Ru3CuAl8 (space group Immm) by DFT-PBEsol → calculated band gap E<sub>g</sub> 0.00 eV
Mg<sub>2</sub>Ga (space group R32) by HSE12 → calculated band gap E<sub>g</sub> 0.00 eV
InGaSe<sub>3</sub> (space group Cc), (010) face, 6.0 Å thick by r²SCAN+D3(BJ)-ATM → calculated band gap E<sub>g</sub> 1.85 eV
VNi<sub>5</sub>, (110)-oriented slab, ~9 Å thick ({311} of the parent cubic lattice), outermost Ni replaced by Pd by vdW-DF2 → calculated band gap E<sub>g</sub> 0.00 eV
ZrSeTe (space group Cm), two-dimensional crystal, 2-layer slab by r²SCAN+D3(BJ) → calculated band gap E<sub>g</sub> 0.00 eV
Sc<sub>3</sub>Mn<sub>2</sub>CuPb<sub>3</sub> (space group Amm2) by vdW-DF → calculated band gap E<sub>g</sub> 0.00 eV
VRh (space group Cmmm), (100) surface, 14.4 Å film by DFT-HSE06 → calculated band gap E<sub>g</sub> 0.00 eV
KAg<sub>3</sub>ZrS<sub>4</sub> (space group P-43m) by evGW0@PBEsol → calculated band gap E<sub>g</sub> 2.40 eV
Sn<sub>2</sub>TiTe<sub>3</sub>Se<sub>3</sub> (space group P1) by r²SCAN+rVV10 → calculated band gap E<sub>g</sub> 0.00 eV
AgCd<sub>2</sub>GaSe<sub>4</sub> (space group I-42m), (100) face, 12.0 Å thick by DFT (LDA) → calculated band gap E<sub>g</sub> 0.66 eV [experimental value: bulk AgCd2GaSe4 (Pmn21): band gap 1.7 eV (293 K, optical absorption edge)]
IrCu<sub>3</sub> (space group R-3m), (11-20) face, 7.8 Å thick by vdW-DF3-opt2 → calculated band gap E<sub>g</sub> 0.00 eV
V (space group Pm-3n), (001) surface, 6.5 Å film by r²SCAN+D3(BJ)-ATM → calculated band gap E<sub>g</sub> 0.00 eV [experimental value: bulk V (phase not stated): band gap 0 eV (metallic, no gap)]